Computed values

According to DFT-PBEsol, GaNb4Se8 [#216] (compare: mixture) has a GGA-PBEsol atomic volume of 21.41 Å³/atom, a PBEsol formation enthalpy ΔHf at 0 K of -0.843 eV/atom and a largest atomic magnetic moment calculated with the PBEsol functional of 0.00 Bohr magnetons. Measurements on it find a volume of 21.76 Å³/atom (diffraction).